formula & space group & theory & result & experimental value \\
\hline
Pd3PtAs2 & Cmc21, No. 36 & r2SCAN & Pd 4d PDOS at E_F (states/eV/Pd atom) 0.22; Pt 5d PDOS at E_F (states/eV/Pt atom) 0.25; As 4s PDOS at E_F (states/eV/As atom) 0.056; As 4p PDOS at E_F (states/eV/As atom) 0.34 & - \\
orthorhombic perovskite copper selenite & - & r2SCAN & density-of-states mass of conduction electrons 1.2 mₑ; effective conduction band density of states (300 K) 3.2e+19 cm⁻³; E(next same-spin CB) − E(lowest CB) 0.11 eV; energy of the opposite-spin conduction band minimum above the CBM 3.17 eV; effective mass (holes) 2.8 mₑ; m_h* (DOS) 4.5 mₑ & - \\
Cs2Ni3PuF12 & C2/m, No. 12 & r²SCAN+U & electron occupation of the 5p subshell per cesium atom 6.0; occupied Cs 5p band center relative to the valence band maximum -6.55 eV; electron occupation of the 3d subshell per nickel atom 8.1; occupied Ni 3d band center relative to the valence band maximum -1.98 eV; electron occupation of the 6d subshell per plutonium atom 1.1; occupied Pu 6d band center relative to the valence band maximum -5.08 eV & - \\
Ba2PtAg2 & C2/m, No. 12 & r2SCAN & shear modulus 14.5 GPa; Young's modulus E 38.5 GPa; Poisson's ratio 0.32; ρ 7.38 g/cm3; incompressibility K 35.5 GPa; universal anisotropy index A^U 0.21 & - \\
MgNi15Sn4 & P4/mmm, No. 123 & r2SCAN & N(E_F) with SOC 0.59 per eV per atom & - \\
Ca3YPd4 & P4/mmm & r2SCAN & density of electronic states at ε_F 0.33 per eV per atom & - \\
HfMoP & P-62m, No. 189 & r2SCAN & real part of the dielectric function at 633 nm 22; dielectric loss factor ε″ at 633 nm wavelength 19 & - \\
Ba2SbTe5 & I4mm, No. 107 & r²SCAN+rVV10 & atomic volume 38 Å^3/atom & - \\
K3Ag2Cl7 & I4/mmm, No. 139 & r²SCAN+rVV10 & mean Bader charge on potassium atoms 0.89 e; mean Bader charge on silver atoms 0.83 e; mean Bader charge on chlorine atoms -0.62 e & - \\
Ba2CdNpO6 & P21/c, No. 14 & r2SCAN & effective electron mass at 5° to the a direction 11 mₑ; electron effective mass along b 14 mₑ; effective electron mass at 5° to the ab-plane normal 30 mₑ & - \\
RbCd4As3 & R-3m, No. 166 & r²SCAN+rVV10 & atomic volume 27 Å^3/atom & volume = 26.70 Å³/atom (200 K, diffraction) \\
TaGe2 (tantalum digermanide) & P4/nmm, No. 129 & r2SCAN & density of electronic states at ε_F 0.34 per eV per atom & - \\